crystal & space group & system & lab value & theory & remark & result \\
\hline
LaO$_3$Sc & P2$_1$/m, No. 11 & - & LaO3Sc (Pnma): band gap 6.0 eV (onset of optical conductivity) & evGW0@r²SCAN & - & calculated E$_{gap}$ 5.54 eV \\
LaLuO$_6$Y$_2$ & P3m1, No. 156 & - & - & LDA & - & calculated E$_{gap}$ 3.89 eV \\
AlCZr$_6$ & R$\bar{3}$, No. 148 & - & - & r²SCAN & doubtful & basal-plane ρ$_e$-ph at room temperature 157.9 micro-ohm cm; c-axis ρ$_e$-ph at room temperature 118.8 micro-ohm cm; electron-phonon mass enhancement parameter λ 0.788; conduction-electron mean free path at room temperature 1.464 nm \\
Lu$_2$Mn$_3$NiSi$_4$ & C222, No. 21 & - & - & r²SCAN & doubtful & V/N 15.1 Å³ per atom \\
Ba$_4$F$_2$O$_3$ & C2/m, No. 12 & - & - & PET-OMAD-S (machine-learned potential) & - & minimum optical phonon frequency ω$_{min}$ at the Γ point (imaginary modes negative) 48.04 cm⁻¹; average lattice thermal conductivity at room temperature 1.298 W m⁻¹ K⁻¹; average κ$_L$ at room temperature (isotopically pure) 1.299 W m⁻¹ K⁻¹ \\
In$_2$NiPd & P4/mmm, No. 123 & +4.5% shear strain between [001] and [100] & - & HSEsol & - & minimum optical phonon frequency ω$_{min}$ at the Γ point (imaginary modes negative) 57.12 cm⁻¹ \\
Al$_2$Ga$_2$P$_3$Sb & C2, No. 5 & at 3 GPa & - & GFN1-xTB (tight binding) & - & V/N 21.9 Å³ per atom \\
GaB2P3 & P3m1 & - & - & HISS & - & calculated E$_{gap}$ 1.08 eV \\